We ran HSE06 on RbHg₂InTe₄ (I222, #23) and found that its volume is 40.7 Å³ per atom.
When Au4Sn2Bi3 (C2/m) is calculated with HSE06, the computed band gap is 0.00 eV.
We ran PET-OMAD-S (machine-learned potential) on TiRh₅Ga₄ (P4/mmm, #123) and found that its shear modulus (Hill average) is 66.09 GPa, its Young's modulus (Hill average) is 177.8 GPa, its elastic constant C11 is 292.6 GPa, its elastic constant C12 is 121.8 GPa, its elastic constant C13 is 170.3 GPa and its elastic constant C33 is 217.9 GPa.
We ran AFQMC on Na3HF2 (P-3m1) and found that its cohesive energy is 3.299 eV/atom.
We ran WC on La2PtN2 (Fmmm) and found that its density of states within about 0.4 eV of the Fermi level is 0.204 states/eV per atom.
We ran HSE06 on a (100)-oriented surface of ScTaGa (P4/nmm, #129) (9.7 Å thin film) and found that its computed band gap is 0.00 eV.
We ran r2SCAN+SOC on a neutral Ti interstitial (Tiᵢ) in Zr₃Ti₂Pt₃ (P6₃/mcm, #193) (32 atoms per supercell, pure elements as reference) (remark: doubtful: it includes the strain energy of another functional's geometry) and found that its formation energy is 2.67 eV.
When Zn₃Ta₂O₈ (C2/c, #15) is calculated with HSE06, the computed widest gap near the Fermi level is 5.407 eV and the computed gap between filled and empty levels is 5.407 eV. Measurements on it find a band gap of 4.5 eV (powder, UV-Vis diffuse reflectance).
When substitutional Hf on the Ta site (Hf_{Ta}) in TaB (Cmcm, #63) (substitution level 1/14) is calculated with vdW-DF-cx, the density of states within about 0.4 eV of the Fermi level is 0.194 states/eV per atom.
We ran PBEsol+DMFT on C40 VGe2 (P6422) and found that its largest lasting moment of a d shell in the paramagnet is 0.294 μB, its largest instantaneous moment of a d shell is 1.911 μB and its mass enhancement of the quasiparticles is 1.299.
We ran PET-OMat-S (machine-learned potential) on LaAgGa₂ (Cmcm, #63) and found that its shear modulus (Hill average) is 37.09 GPa, its Young's modulus (Hill average) is 93.18 GPa, its highest zone-centre vibration of the computed cell is 200.7 cm⁻¹, its Poisson's ratio (Hill average) is 0.256, its longitudinal speed of sound in a polycrystal is 3.921 km/s and its transverse speed of sound in a polycrystal is 2.245 km/s.
We ran HSE06 on a (001)-oriented surface of Ba₅Sb₄ (Cmce, #64) (4.5 Å thin film) and found that its surface energy is 0.43 J/m².
We ran r²SCAN on ordered Zr₁.₂₅Ti₀.₇₅N (Pmm2, #25) and found that its density of states within about 0.4 eV of the Fermi level is 0.497 states/eV per atom.
When a (100)-oriented surface of KAuCl₂ (C2/m, #12) (12.2 Å thin film) is calculated with HISS+SOC, the ionization potential is 7.47 eV.
When Ta substituting for Nb (16-fold site) in Nb (P63/mmc) (1 in 36) is calculated with PBEsol, the substitution energy is 0.04 eV.
We ran LDA on a neutral B vacancy in Al2GaB3N6 (P31m) (36-atom cell) and found that its net spin moment of the cell is 1.074 μB and its largest spin moment on one atom is 0.235 μB.